Calculated properties

LAK run on rock salt CsI (remark: without LO-TO splitting) finished: highest phonon wavenumber at q = 0 (without LO–TO splitting) = 70 1/cm; vs measured: CsI (Pm-3m): highest zone-centre phonon 63.7 cm⁻¹ (give or take 1.7)
PBE+D3(BJ) run on ordered InTe0.25Se0.5S0.25 (P3m1) (remark: without LO-TO splitting) finished: highest phonon wavenumber at q = 0 (without LO–TO splitting) = 244 1/cm
MACE-MPA-0 (machine-learned potential) run on Ni4As3Bi (Pmm2) (remark: without LO-TO splitting) finished: highest phonon wavenumber at q = 0 (without LO–TO splitting) = 258 1/cm
PET-OMat-S (machine-learned potential) run on WCr3Al2C2 (P3m1) (remark: without LO-TO splitting) finished: highest phonon wavenumber at q = 0 (without LO–TO splitting) = 648 1/cm
PBEsol run on 4H-GeC (P63mc) (remark: without LO-TO splitting) finished: highest phonon wavenumber at q = 0 (without LO–TO splitting) = 768 1/cm
MACE-MPA-0 (machine-learned potential) run on spinel Y2MgSe4 (remark: without LO-TO splitting) finished: highest phonon wavenumber at q = 0 (without LO–TO splitting) = 224 1/cm
PBE run on ordered AlP0.5As0.5 (P3m1), (0001)-plane biaxial strain: +3%, cell clamped out of plane (remark: without LO-TO splitting) finished: highest phonon wavenumber at q = 0 (without LO–TO splitting) = 384 1/cm
SevenNet-l3i5 (machine-learned potential) run on CuBiTe2 (P3m1) (remark: without LO-TO splitting) finished: highest phonon wavenumber at q = 0 (without LO–TO splitting) = 176 1/cm
PET-OMAD-S+D3(BJ) (machine-learned potential) run on wurtzite InSb (P63mc), -1% biaxial strain in the (0001) plane (remark: without LO-TO splitting) finished: highest phonon wavenumber at q = 0 (without LO–TO splitting) = 186 1/cm; vs measured: unstrained InSb (zincblende, F-43m): highest zone-centre phonon 179.6 cm⁻¹ (300 K, polarized micro-Raman)
PET-OMAD-S (machine-learned potential) run on layered LiCoO2 (remark: without LO-TO splitting) finished: highest phonon wavenumber at q = 0 (without LO–TO splitting) = 597 1/cm; vs measured: highest zone-centre phonon 595 cm⁻¹ (rhombohedral layered, Raman spectroscopy)
PBE+D3(BJ) run on WS2 (P63/mmc), (0001) in-plane biaxial strain of +1.5% (remark: without LO-TO splitting) finished: highest phonon wavenumber at q = 0 (without LO–TO splitting) = 431 1/cm; vs measured: WS2 (P63/mmc): highest zone-centre phonon 438 cm⁻¹ (at 300 K, by infrared reflectance, on a pressed pellet)
PBE run on Nb3Zn (Pmm2) (remark: without LO-TO splitting) finished: highest phonon wavenumber at q = 0 (without LO–TO splitting) = 205 1/cm